First-principles data

[DFT (PBEsol)] Pt2IrNiSi4 in Pm, #6: formation energy = -0.7 eV per atom
[PET-MAD-S 1.6 (machine-learned potential)] thortveitite-type indium pyrosilicate, biaxial ε∥ = +1%, (001) plane: volume = 12 Å³ per atom [measured: unstrained In2Si2O7 (C2/m): volume 11.89 Å³/atom (300 K, diffraction)]
[PBE0@PBE] HgTe in P3221, at 0.5 GPa: computed smallest direct gap = 1.753 eV [measured: HgTe (F-43m) at ambient pressure: band gap 0 eV (a semimetal, at an unstated temperature)]
[DFT-LDA] TlGaSSe, isolated sheet (remark: doubtful): ionization potential = 5.6 eV